Computed values

Task: estimate the PET-MAD-S 1.6 (machine-learned potential) result for SiGe (Cm, #8) (pressurized to 2 GPa).
Answer: volume 21.7 Å³ per atom

Task: estimate the GGA-PBE result for TiHfCN (R3m, #160) (+1.2% axial strain in the [1$\bar{1}$00] direction).
Answer: mean transverse strain -0.241 %

Q: What does r²SCAN give for CaH2GeO4 (I-42d)?
A: The hole mass (harmonic mean over directions) is 2.792 m_e.

Q: What does GGA-PBEsol give for an ultrathin sheet of VSe$_{2}$ (both in-plane lattice constants changed by +0.8%) (remark: not the ground state)?
A: The work function is 5.04 eV.

Task: estimate the GGA-PBE result for Sc$_{3}$InN$_{4}$ (R$\bar{3}$m, #166).
Answer: hole mass (harmonic mean over directions) 0.405 m_e, shear modulus (Hill average) 123.1 GPa, Young's modulus (Hill average) 303.6 GPa, elastic constant C11 383.6 GPa and elastic constant C12 102.5 GPa

Task: estimate the PBE+D3(BJ) result for MoSTe (R3m, #160).
Answer: formation energy -0.60 eV per atom

Task: estimate the GGA-PBE result for Sr2RuNbO6 (I4/m) (-3% biaxial strain in the (001) plane).
Answer: strain normal to the (001) plane 2.433 %

Q: What does rev-vdW-DF2 give for Ti (P6/mmm)?
A: The lowest optical phonon at the zone centre (negative if imaginary) is 125.2 cm⁻¹.

Q: What does HSE06@PBE give for an ultrathin sheet of Sb$_{2}$Te$_{3}$ (both in-plane lattice constants changed by -1%)?
A: The electron affinity is 3.71 eV.

Q: What does GGA-PBEsol give for GeSiO$_{4}$ (P$\bar{6}$m2, #187)?
A: The computed band gap is 4.13 eV.

Q: What does MACE-MPA-0 (machine-learned potential) give for RhIr$_{3}$O$_{8}$ (Cmmm, #65) (+2% biaxial strain parallel to (001))?
A: The energy relative to the unstrained cell is 9.550 meV/atom and the mean in-plane stress, positive in tension is 6.698 GPa.

Q: What does PBE0 give for BiSb (P2/c, #13) (+1% biaxial strain parallel to (001))?
A: The computed band gap is 0.00 eV.

Task: estimate the HSE result for an ultrathin sheet of SnGeSe$_{2}$ (both in-plane lattice constants changed by +4.8%).
Answer: computed smallest direct gap 1.956 eV

Q: What does GGA-PBEsol give for Sn$_{3}$PbSeS$_{3}$ (Immm, #71)?
A: The volume is 24.8 Å³ per atom.

Q: What does GGA-PBEsol give for Sn2SiGe3 (Cm) (+1.5% uniaxial strain along [010])?
A: The volume is 26.1 Å³ per atom.

Q: What does PBE0@PBE give for Na2ReCl6 (Fm-3m)?
A: The largest spin moment on one atom is 2.171 μB.

Q: What does GGA-PBEsol give for Ti$_{2}$AlO$_{4}$ (Fd$\bar{3}$m, #227) (pressurized to 3 GPa)?
A: The volume is 10.0 Å³ per atom.

Q: What does GGA-PBEsol give for BaLiTeF (P4/nmm, #129) (-2.4% biaxial strain parallel to (110))?
A: The strain normal to the (110) plane is 2.062 %.

Task: estimate the GGA-PBEsol result for Cd$_{5}$Zn$_{3}$SSe$_{7}$ (R3m, #160).
Answer: lattice constant a 4.152 Å, lattice constant c 82.16 Å, density 5.455 g/cm³ and mean distance to the nearest neighbour 2.521 Å

Q: What does GGA-PBE give for AuSbSSe (Amm2) (at 2 GPa)?
A: The computed band gap is 0.00 eV.

Task: estimate the PBEsol+SOC result for SnGe$_{3}$ (P3m1, #156).
Answer: volume 25.9 Å³ per atom

Q: What does GGA-PBEsol give for MoMn$_{3}$Ge$_{4}$ (R3, #146)?
A: The volume is 13.6 Å³ per atom.

Q: What does GGA-PBE give for In (I4/mmm)?
A: The volume is 27.5 Å³ per atom.
In the lab, In (I4/mmm) shows a volume of 25.49 Å³/atom (diffraction).

Q: What does PET-OMat-S (machine-learned potential) give for MoN (P6$_{3}$/mmc, #194) (-1.5% biaxial strain parallel to (0001))?
A: The volume is 9.9 Å³ per atom.
In experiments on unstrained MoN (P63mc), the volume is 10.01 Å³/atom (diffraction).

Task: estimate the GGA-PBEsol result for chalcopyrite CdGeAs$_{2}$ (I$\bar{4}$2d, #122).
Answer: formation energy -0.05 eV per atom
Experiment gives it a formation enthalpy of -64.8 kJ/mol.

Q: What does GGA-PBEsol give for Ir$_{4}$AlGa$_{3}$ (Im$\bar{3}$m, #229)?
A: The lattice constant a is 6.021 Å, the density is 15.29 g/cm³ and the mean distance to the nearest neighbour is 2.607 Å.

Q: What does PBE+D3(BJ) give for Mo2ReS8V (Pmm2) (+1% biaxial strain in the (010) plane)?
A: The longest distance from S to its first shell of neighbours is 2.417 Å and the strain normal to the (010) plane is -0.192 %.

Q: What does r2SCAN+D3(BJ) give for W4S3Se4Te (Cm) (+0.8% uniaxial strain along [010])?
A: The lattice constant a is 26.75 Å, the lattice constant b is 3.303 Å, the lattice constant c is 5.655 Å, the density is 8.665 g/cm³, the mean distance to the nearest neighbour is 2.472 Å and the shortest distance from Te to its first shell of neighbours is 2.696 Å.

Q: What does DFT-LDA give for TiTaCSi (R3m, #160) (remark: doubtful: it includes the strain energy of another functional's geometry)?
A: The formation energy is -0.63 eV per atom.

Task: estimate the MACE-MPA-0 (machine-learned potential) result for AlNbO$_{4}$ (I4$_{1}$/a, #88).
Answer: volume 10.1 Å³ per atom

Q: What does DFT-LDA give for MoVSe4 (P-6m2) (-0.75% biaxial strain in the (0001) plane)?
A: The net magnetic moment is 0.12 μB per atom.

Q: What does GGA-PBE give for LuRe$_{2}$SiC (Cmcm, #63) (constrained to the LaRe$_{2}$SiC lattice)?
A: The mean distance to the nearest neighbour is 2.241 Å and the mean distance from the Lu site to its 17 nearest neighbours is 3.220 Å.